Simulation summary

Calculations on W3Ti2Al4 (C222) with MACE-MPA-0 (machine-learned potential) (remark: without LO-TO splitting) yield a highest phonon wavenumber at q = 0 (without LO–TO splitting) of 317 1/cm.

Calculations on cubic Ga4PN3 (#215) (external pressure of 15 GPa) with PBE+D3(BJ) (remark: without LO-TO splitting) yield a highest phonon wavenumber at q = 0 (without LO–TO splitting) of 621 1/cm.

Calculations on trigonal MgZnO2 (#156) ((0001) plane strained biaxially by +3%) with GGA-PBE (remark: without LO-TO splitting) yield a highest phonon wavenumber at q = 0 (without LO–TO splitting) of 492 1/cm.

With SevenNet-0 (machine-learned potential), we obtain for tetragonal Ge3Si (#115) (remark: without LO-TO splitting) a highest phonon wavenumber at q = 0 (without LO–TO splitting) of 321 1/cm.

Calculations on B1 ZnO (ε_biax = +1% in the (001) plane, all other strains zero) with DFT-LDA (remark: without LO-TO splitting) yield a highest phonon wavenumber at q = 0 (without LO–TO splitting) of 249 1/cm. Experiment gives ZnO (P63mc) a highest zone-centre phonon of 552 cm⁻¹ (the silent B1 mode, at 10 K, by inelastic neutron scattering, on a single crystal).

With r²SCAN, we obtain for tetragonal Li2CdSiS4 (#82) (remark: without LO-TO splitting) a highest phonon wavenumber at q = 0 (without LO–TO splitting) of 507 1/cm.

With MACE-MPA-0 (machine-learned potential), we obtain for cubic Cs2InScH6 (#225) (remark: without LO-TO splitting) a highest phonon wavenumber at q = 0 (without LO–TO splitting) of 1147 1/cm.

With GGA-PBEsol, we obtain for cubic perovskite RbMgF3 (#221) (remark: without LO-TO splitting) a highest phonon wavenumber at q = 0 (without LO–TO splitting) of 401 1/cm.

With r2SCAN+rVV10, we obtain for tetragonal LaOBiS2 (uniaxial strain ε = +1.5% along [110]) (remark: without LO-TO splitting) a highest phonon wavenumber at q = 0 (without LO–TO splitting) of 500 1/cm.

With PET-MAD-S 1.6 (machine-learned potential), we obtain for NiAs-type AuSn ((11-20) plane strained biaxially by -1.5%) (remark: without LO-TO splitting) a highest phonon wavenumber at q = 0 (without LO–TO splitting) of 171 1/cm.

With MACE-MPA-0 (machine-learned potential), we obtain for hexagonal InScSe3 (#194) (remark: without LO-TO splitting) a highest phonon wavenumber at q = 0 (without LO–TO splitting) of 287 1/cm.

With SevenNet-0 (machine-learned potential), we obtain for tetragonal La2TiBiO6 (#123) (remark: without LO-TO splitting) a highest phonon wavenumber at q = 0 (without LO–TO splitting) of 700 1/cm.

Calculations on rhombohedral SrTiO3 (#160) (ε_biax = +2.25% in the (11-20) plane, all other strains zero) with GGA-PBE (remark: doubtful: the cells may differ in a second way, such as a distortion that only some of them made, so their differences needn't come from the stated change; without LO-TO splitting) yield a highest phonon wavenumber at q = 0 (without LO–TO splitting) of 549 1/cm. Measurements on unstrained SrTiO3 (cubic perovskite, Pm-3m) find a highest zone-centre phonon of 546.1 cm⁻¹ (single crystal, 300 K, FTIR reflectivity).

Calculations on Ce2YLuO6 (Pm) with MACE-MPA-0 (machine-learned potential) (remark: without LO-TO splitting) yield a highest phonon wavenumber at q = 0 (without LO–TO splitting) of 503 1/cm.

With GGA-PBEsol, we obtain for zinc-blende CdO (remark: without LO-TO splitting) a highest phonon wavenumber at q = 0 (without LO–TO splitting) of 333 1/cm. As measured, CdO (rocksalt, Fm-3m) has a highest zone-centre phonon of 262 cm⁻¹ (infrared measurements).

Calculations on monoclinic TiTa3O8 (#10) with MACE-MPA-0 (machine-learned potential) (remark: without LO-TO splitting) yield a highest phonon wavenumber at q = 0 (without LO–TO splitting) of 633 1/cm.

Calculations on orthorhombic TiF2Br2 (#65) ((010) plane strained biaxially by +0.8%) with MACE-MPA-0+D3(BJ) (machine-learned potential) (remark: without LO-TO splitting) yield a highest phonon wavenumber at q = 0 (without LO–TO splitting) of 334 1/cm.

With r²SCAN, we obtain for cubic PtGe (#216) (using the SnGe cell parameters) (remark: without LO-TO splitting) a highest phonon wavenumber at q = 0 (without LO–TO splitting) of 121 1/cm.

With GGA-PBE, we obtain for a 2D sheet of GeS2 (isotropic in-plane strain of -0.8%) (remark: without LO-TO splitting) a highest phonon wavenumber at q = 0 (without LO–TO splitting) of 460 1/cm.

Calculations on rhombohedral SnSi4C5 (#160) with MACE-MPA-0 (machine-learned potential) (remark: without LO-TO splitting) yield a highest phonon wavenumber at q = 0 (without LO–TO splitting) of 822 1/cm.

With PET-OMat-S (machine-learned potential), we obtain for tetragonal RbAg3BrICl2 (#123) (remark: without LO-TO splitting) a highest phonon wavenumber at q = 0 (without LO–TO splitting) of 248 1/cm.

With SevenNet-l3i5 (machine-learned potential), we obtain for rhombohedral Cs2WBr3I3 (#160) (remark: without LO-TO splitting) a highest phonon wavenumber at q = 0 (without LO–TO splitting) of 192 1/cm.

With PET-OMAD-S (machine-learned potential), we obtain for tetragonal Cd2HgTe3 (#119) ((001) plane strained biaxially by -2.4%) (remark: without LO-TO splitting) a highest phonon wavenumber at q = 0 (without LO–TO splitting) of 153 1/cm.

With rigid-ion Morse (force field), we obtain for rhombohedral Al2O3 (#160) ((0001) plane strained biaxially by -2%) (remark: without LO-TO splitting) a highest phonon wavenumber at q = 0 (without LO–TO splitting) of 896 1/cm. As measured, unstrained Al2O3 (corundum, R-3c) has a highest zone-centre phonon of 751 cm⁻¹ (ceramic, Raman backscattering).

With PET-OMat-S (machine-learned potential), we obtain for La2BiAlO6 (I4/m) (remark: without LO-TO splitting) a highest phonon wavenumber at q = 0 (without LO–TO splitting) of 691 1/cm.

With PET-OMat-S (machine-learned potential), we obtain for trigonal Sr3SiSe (#156) (remark: without LO-TO splitting) a highest phonon wavenumber at q = 0 (without LO–TO splitting) of 255 1/cm.

Calculations on tetragonal GeGa2Te4 (#119) with GGA-PBE (remark: without LO-TO splitting) yield a highest phonon wavenumber at q = 0 (without LO–TO splitting) of 170 1/cm.

Calculations on orthorhombic BaPbZr2O6 (#38) with MACE-MPA-0+D3(BJ) (machine-learned potential) (remark: without LO-TO splitting) yield a highest phonon wavenumber at q = 0 (without LO–TO splitting) of 722 1/cm.

With PET-OMat-S (machine-learned potential), we obtain for cubic PdAu2Sn (#225) (remark: without LO-TO splitting) a highest phonon wavenumber at q = 0 (without LO–TO splitting) of 121 1/cm.

With PET-OMat-S (machine-learned potential), we obtain for trigonal TaWCN (#156) (remark: without LO-TO splitting) a highest phonon wavenumber at q = 0 (without LO–TO splitting) of 676 1/cm.

With PET-OMat-S (machine-learned potential), we obtain for GeHf3C3Sn (P3m1) (remark: without LO-TO splitting) a highest phonon wavenumber at q = 0 (without LO–TO splitting) of 676 1/cm.

With GGA-PBEsol, we obtain for rhombohedral Be2Zn3S4Se (#160) (remark: without LO-TO splitting) a highest phonon wavenumber at q = 0 (without LO–TO splitting) of 618 1/cm.